{"compound": "MoP", "space_group": "P-6m2", "system": "(11-20) surface, 8.1 Å film", "method": "MACE-MPA-0 (machine-learned potential)", "surface energy [J/m2]": 2.27}
{"compound": "Zr3Ge3N8", "space_group": "R3", "system": "Sb replacing Zr (Sb_Zr), substitution level 1/6", "method": "PBEsol", "substitution energy [eV]": 5.25}
{"compound": "indium gallium aluminum nitride InGa3Al2N6", "space_group": "P3m1", "system": "neutral N self-interstitial (N_i), calculated in a cell of 36 atoms", "method": "PBE", "largest shift of a host atom [Å]": 0.820}
{"compound": "(100)-oriented Cs4PF surface", "space_group": "Pmn21", "system": "t_film = 11.4 Å", "method": "PBEsol", "surface energy [J/m2]": 0.19}
{"compound": "PtCu5", "space_group": "Cmmm", "system": "(010) surface, 21.5 Å film", "method": "PBEsol", "work function [eV]": 4.68}
{"compound": "Co2CuAl", "space_group": "C2/c", "system": "(001) surface, 8.3 Å film", "method": "optB86b-vdW", "magnetic moment [μB/atom]": 0.56}
{"compound": "Sr4As2O", "space_group": "I4/mmm", "method": "PBEsol", "formation energy [eV/atom]": -1.65}
{"compound": "indium aluminum arsenide In2AlAs3", "space_group": "P3m1", "system": "neutral As vacancy defect (Vac_As) (next to 4 In), calculated in a cell of 24 atoms", "method": "PBE", "mean outward shift of the defect site's first shell of neighbours [Å]": -0.238, "largest shift of a host atom [Å]": 0.662}
{"compound": "AuCuSn2", "space_group": "Pnnm", "system": "(010) surface, 14.4 Å film", "method": "LDA", "mean distance to the nearest neighbour [Å]": 2.630, "distance between the film's outermost nuclei [Å]": 12.83, "shortest distance between two atoms [Å]": 2.573}
{"compound": "TaW intermetallic", "system": "thin (010)-oriented layer, approx. thickness: 9 Å, orientation: {110} (parent cubic basis), substitution: Mo for outermost Ta", "method": "PW91", "density of states within about 0.2 eV of the Fermi level [states/eV per atom]": 0.700}
{"compound": "rock salt BaS", "lab value": "formation enthalpy -2.411 eV/atom (291 K)", "method": "revPBE+D3", "formation energy [eV/atom]": -2.37}
{"compound": "indium gallium phosphide InGa2P3", "space_group": "Cmc21", "system": "(110) face, t_film = 3.9 Å", "method": "HSE06@PBE", "calculated smallest direct gap [eV]": 2.976}
{"compound": "MoSSe", "space_group": "P3m1", "system": "vanadium replacing Mo (site 3 of 4), with 8.33% vanadium", "lab value": "MoSSe (P3m1): optical gap 1.78 eV (film, 1 layer, 0 K, photoluminescence of the neutral exciton)", "method": "GFN1-xTB (tight binding)", "remark": "doubtful: it relaxed to a cell whose proportions differ from the given one's by over 8%", "calculated widest gap near the Fermi level [eV]": 0.328, "calculated gap between filled and empty levels [eV]": 0.000}
{"compound": "PbSe", "space_group": "Cmcm", "system": "sheet, 2 layers", "method": "PBEsol", "ionization potential [eV]": 4.50}
{"compound": "cubic K3Sb", "space_group": "Fm-3m", "system": "(110) surface, 11.6 Å film", "lab value": "K3Sb (cubic, Fm-3m): electron affinity 0.9 eV (p-type photocathode)", "method": "optB88-vdW", "electron affinity [eV]": 1.41}
{"compound": "BaAgBi intermetallic", "space_group": "P63/mmc", "system": "(11-20) face, t_film = 9.8 Å", "method": "HSE06", "calculated band gap [eV]": 0.85}
{"compound": "ZrTiN2", "space_group": "R-3m", "system": "B substituting for N (next to 3 Ti and 3 Zr), 1 in 16", "method": "PBE", "lattice constant a [Å]": 3.148, "lattice constant c [Å]": 30.72, "mean distance from the doped site to its 6 nearest neighbours [Å]": 2.238, "change in volume per atom [%]": 1.147}
{"compound": "tantalum vanadium nitride TaVN2", "space_group": "P31m", "method": "TPSS", "density of states within about 0.4 eV of the Fermi level [states/eV per atom]": 0.210}
{"compound": "ZrTiO4", "space_group": "P21/m", "system": "(010) surface, 7.2 Å film", "method": "PBEsol", "electron affinity [eV]": 3.84}
{"compound": "(010)-oriented CuGaSeTe surface", "space_group": "Cc", "system": "t_film = 8.2 Å", "method": "PET-OMAD-S (machine-learned potential)", "surface energy [J/m2]": 0.35}
{"compound": "Cd5HgSe3Te3", "space_group": "Cm", "method": "PET-OMat-S+D3(BJ) (machine-learned potential)", "formation energy [eV/atom]": -0.37}
{"compound": "hexagonal Laves phase ScRu2", "system": "neutral Ru vacancy defect (Vac_Ru) (site 2 of 2), in the ruthenium-rich limit, using a cell of 36 atoms", "method": "PBE", "formation energy [eV]": 2.50}
{"compound": "ZnSb2", "space_group": "Pa-3", "system": "(001) surface, 6.6 Å film", "method": "LDA", "work function [eV]": 4.90}
{"compound": "Ge3Si5", "space_group": "Cm", "method": "PBE", "lattice constant a [Å]": 13.07, "lattice constant b [Å]": 3.946, "lattice constant c [Å]": 6.830}